First-principles data

At the HSE12 level, CoMo<sub>2</sub>Nb<sub>3</sub> in P4/mmm, tetragonal (remark: without LO-TO splitting) shows a highest phonon wavenumber at q = 0 (without LO–TO splitting) of 278 cm-1.
At the PBEsol+SOC level, V<sub>2</sub>RbCsN<sub>4</sub> in F-43m, cubic shows a Debye characteristic temperature from elastic data of 389.2 K.
At the PBEsol level, SnSi<sub>3</sub>Ge<sub>2</sub>N<sub>8</sub> in Pm, monoclinic shows a B<sub>0</sub> of 154 GPa.
At the r2SCAN level, Sn<sub>2</sub>Mg<sub>2</sub>P<sub>3</sub>As in C2, monoclinic shows a formation energy per atom of -0.4 eV per atom.
At the PBEsol level, CsMg4PAs2 in P4/mmm (+2% biaxial strain in the (100) plane, other dimensions held) (remark: without LO-TO splitting) shows a highest phonon wavenumber at q = 0 (without LO–TO splitting) of 310 cm-1.
According to HSE06, Co<sub>2</sub>VNbTi<sub>8</sub> in I4/mmm, tetragonal (under biaxial strain of +2% in the (001) plane) has a calculated band gap of 0.0 eV.
At the vdW-DF-cx level, cubic Na3Sb in Fm-3m (+0.5% uniaxial strain along [001]) shows a mean atomic volume of 27 Å3/atom. As measured, unstrained Na3Sb (P63/mmc) has a volume of 29.48 Å³/atom (diffraction).
At the PBEsol level, chalcopyrite-type CuPN<sub>2</sub> (uniaxial [001] strain of -3.6%, laterally clamped) shows a calculated smallest direct gap of 1.937 eV.